[r²SCAN] CoNi14In7 intermetallic [C2/m] (remark: the magnetic order is undecided): largest atomic magnetic moment = 2.05 μB, μ_0M_s = 0.23 T, magnitude of the spin polarization at the Fermi level = 29 %
[HSE] brucite Mg(OH)2 [P-3m1]: computed minimum direct band gap = 6.28 eV
[r²SCAN] Hf3Ir3B2As [P-6]: ΔH_f = -0.9 eV/atom
[r2SCAN+D4] H5IO3 [C2]: mean atomic volume = 13 Å³ per atom
[HSE] Na2FeIO6 [P21/c]: mean atomic volume = 11 Å³ per atom
[r²SCAN] manganese vanadium oxide Mn2VO4 [Imma]: largest atomic magnetic moment = 3.90 μB, μ_0M_s = 0.00 T, E(lowest non-FM order) − E(FM) = -45 meV per magnetic atom
[r²SCAN] lithium osmate [Pmma]: largest atomic magnetic moment = 1.21 μB, μ_0M_s = 0.00 T, magnitude of the spin polarization at the Fermi level = 0.0 %, E(lowest non-FM order) − E(FM) = -135 meV per magnetic atom
[HSE] cesium barium niobium oxide CsBa2Nb3O10 [P4/mmm]: mean atomic volume = 16 Å³ per atom [experimental value: volume 15.40 Å³/atom (diffraction)]
[HSE] CsRbPa2S6 [P4/mmm]: computed minimum direct band gap = 2.11 eV
[HSEsol] CsIO2F2 [Pca2_1]: total magnetic moment per atom = 0.0 μB/atom
[GGA-PBEsol] YCI [C2/m]: mean atomic volume = 24 Å³ per atom [experimental value: volume 24.03 Å³/atom (diffraction)]
[HSE] MgInSe2 [I-4]: computed minimum direct band gap = 1.43 eV
[r²SCAN] lithium lanthanum rhenium oxide LiLaReO5 [C2/c]: ΔH_f = -2.5 eV/atom
[PBE0] CuMn2Sb2O10H4 [P2_1/c]: computed minimum direct band gap = 3.28 eV, mass density = 5.30 g/cm³
[r2SCAN+D4] Si2H5Cl2 [P1]: mean atomic volume = 18 Å³ per atom
[r²SCAN] barium palladium gold antimonide BaPd2AuSb [P4/nmm]: mean atomic volume = 24 Å³ per atom
[r²SCAN] Li4Ga3H12(BH4) [Pm]: total magnetic moment per atom = 0.0 μB/atom
[r²SCAN] thorium platinum silicide Th2Pt3Si [P-1]: ΔH_f = -1.2 eV/atom
[r²SCAN] La4CuHg3 intermetallic [P4/mmm]: total magnetic moment per atom = 0.1 μB/atom
[GGA-PBEsol] thallium cadmium tin telluride Tl2CdSnTe4 [I-42m]: total magnetic moment per atom = 0.0 μB/atom
[r²SCAN] palladium platinum rhodium oxide PdPt2RhO6 [Cmmm]: computed bandgap energy = 0.1 eV
[r²SCAN] Na3Hg2 intermetallic [P4_2/mnm]: mass density = 5.68 g/cm³, energy above the convex hull of competing phases = -9 meV atom⁻¹, atomisation energy per atom = 1.06 eV/atom, DOS at the Fermi level = 0.35 per eV per atom [experimental value: density 5.66 g/cm³ (Na3Hg2 type, X-ray density from lattice parameters)]
[GGA-PBE] Ce3Ga2 [P42/mnm]: mean atomic volume = 25 Å³ per atom
[r²SCAN] K2PdCl2F2 [Cmmm]: computed bandgap energy = 1.6 eV